iridium boride Ir2B3 [C2/m], -1.5% uniaxial strain along [001] / PET-OMAD-S (machine-learned potential) / elastic strain energy 2.003 meV atom⁻¹ / uniaxial stress σ (positive in tension) -4.304 GPa
SnGe [Pmma] / r2SCAN / D(E) averaged from about 0.4 eV below to about 0.4 eV above EF 0.088 states/eV per atom
1T-HfS2 [P-3m1], +2.25% shear strain between [1-100] and [0001] / PBE0 / theoretical energy band gap 2.5 eV [experiment: unstrained HfS2 (P-3m1): band gap = 1.96 eV (indirect)]
InPS4 [I-4], +1.5% biaxial strain in the (100) plane, other dimensions held / r2SCAN / elastic strain energy 1.918 meV atom⁻¹ / half-trace of the in-plane stress tensor (compression negative) 0.789 GPa
Li3VO4 [Pnma], -3% uniaxial strain along [001] / PBEsol / theoretical smallest direct gap 3.894 eV [experiment: unstrained Li3VO4 (Pmn21): optical gap = 3.87 eV (single crystal, UV-visible transmission edge)]
ordered InTe0.5Se0.5 [R3m] / GW (G0W0 from PBE) / theoretical smallest direct gap 0.184 eV
L10 AuAg [P4/mmm] / PBE / volume per atom 18 Å3/atom
cubic LaFeO3 [Pm-3m] / PBE / net magnetization 0.6 μB per atom [experiment: LaFeO3 (orthorhombic perovskite, Pnma): saturation moment per atom = 0.0088 μB (single crystal, in a saturating field, weak ferromagnetic moment of canted antiferromagnet, bulk)]
ZnSiN2 [R3m] / PBE / volume per atom 11 Å3/atom
tungsten titanium vanadium silicide WTi2VSi4 [Pmm2], -0.75% biaxial strain in the (001) plane / PBE / D(E) averaged from about 0.2 eV below to about 0.2 eV above EF 0.541 states/eV per atom / elastic strain energy 1.611 meV atom⁻¹ / half-trace of the in-plane stress tensor (compression negative) -2.226 GPa
alpha-Si3N4 [P31c], -3% biaxial strain in the (0001) plane / PBE / hole conductivity effective mass (directional harmonic mean) 1.635 m0
B2NP [R3m], +2% biaxial strain in the (0001) plane, other dimensions held / PBE (remark: without LO-TO splitting) / highest-frequency Γ mode without LO–TO splitting 948 1/cm
cadmium aluminum tin oxide CdAl2SnO6 [P-3m1], +0.75% biaxial strain in the (0001) plane / rev-vdW-DF2 / lowest zone-center optical phonon frequency (negative if imaginary) 58.34 1/cm
Cs2SnPbBr3Cl3 [Pmmm] / MACE-MPA-0 (machine-learned potential) (remark: without LO-TO splitting) / highest-frequency Γ mode without LO–TO splitting 260 1/cm
rutile GeO2, -3% biaxial strain in the (001) plane / PBE / relative change in the (001) interplanar spacing 2.059 %
lead hafnium zirconium oxide Pb2HfZrO6 [P4/mmm] / r2SCAN / lowest zone-center optical phonon frequency (negative if imaginary) -127.1 1/cm
InAlP2 [P-4m2], -1% uniaxial strain along [110] / GFN1-xTB (tight binding) / volume per atom 24 Å3/atom
Zr-Fe-Ga compound ZrFe6Ga6 [Immm] / PET-OMat-S (machine-learned potential) / volume per atom 14 Å3/atom
SrBrI, 2D sheet / PW91 / electron effective mass 0.39 m0
Au [I4/mmm] / r2SCAN / C33 169.7 GPa / C44 33.20 GPa / Poisson's ratio (Hill) 0.437 / polycrystalline P-wave velocity 3.140 km s⁻¹ / polycrystalline transverse sound velocity 1.049 km s⁻¹ / elastic-constant Debye temperature TD 136.1 K [experiment: Au (Fm-3m): transverse speed of sound = 1200 m/s (293 K, hard-drawn); Au (phase not stated): Poisson's ratio = 0.42 (298 K, 99.8% purity), longitudinal speed of sound = 3.24 km/s (bulk (plate) velocity), Debye temperature = 165 K (value at absolute zero)]
EuIn2Si2 [P4mm], +2.4% uniaxial strain along [001], other dimensions held / PBEsol / maximum local spin moment 6.578 μ_B / elastic strain energy 2.555 meV atom⁻¹ / uniaxial stress σ (positive in tension) 1.415 GPa
ordered PbSe0.5Te0.5 [R-3m] / LAK / theoretical energy band gap 1.0 eV [experiment: PbSe0.5Te0.5 (alloy, Fm-3m): band gap = 0.3 eV (300 K, optical gap)]
PtOS [P3m1] / LDA / theoretical smallest direct gap 1.269 eV
GaBCO, 2D sheet / PBEsol (remark: doubtful) / valence band maximum below the vacuum level 6.0 eV